{"compound": "zinc-blende ZnSe", "space_group": "F-43m", "method": "HSE06+D3", "highest phonon at Γ with LO-TO splitting [cm⁻¹]": 262, "LO phonon at Γ [cm⁻¹]": 262, "measured": "zone-centre LO phonon = 250 cm⁻¹ (300 K, Raman)"}
{"compound": "K2AgVS4", "space_group": "Fddd", "method": "DFT-PBE", "lattice constant a [Å]": 5.815, "lattice constant b [Å]": 13.242, "lattice constant c [Å]": 22.729, "measured": "a = 5.807, b = 12.939, c = 22.296 Å (diffraction, on the paper's own axes)"}
{"compound": "B20 CoSi", "space_group": "P2₁3, #198", "method": "OFR2", "energy of formation [eV per atom]": -0.57, "measured": "formation enthalpy = -100 kJ/mol (298 K)"}
{"compound": "scheelite-type PbWO₄", "method": "BEEF-vdW", "elastic constant C33 [GPa]": 81.3, "elastic constant C44 [GPa]": 22.4, "elastic constant C66 [GPa]": 32.9}
{"compound": "orthorhombic SrB₄O₇", "space_group": "Pmn2₁, #31", "method": "PBE0", "computed least direct gap [eV]": 10.34}
{"compound": "Pb3O4", "space_group": "P42/mbc", "method": "vdW-DF3-opt2", "lattice constant a [Å]": 8.884, "lattice constant c [Å]": 6.706, "measured": "a = 8.824 Å (minium)"}
{"compound": "hexagonal YNiAl", "space_group": "P6̄2m, #189", "method": "r2SCAN0", "volume [Å³ per atom]": 18.0}
{"compound": "orthorhombic Cu₃SbSe₃", "space_group": "Pnma, #62", "method": "hybrid DFT (HSE06)", "computed band gap [eV]": 1.49, "measured": "optical gap = 0.95 eV (roughly, from a Tauc plot for an indirect gap, at room temperature, by optical absorption, on a powder)"}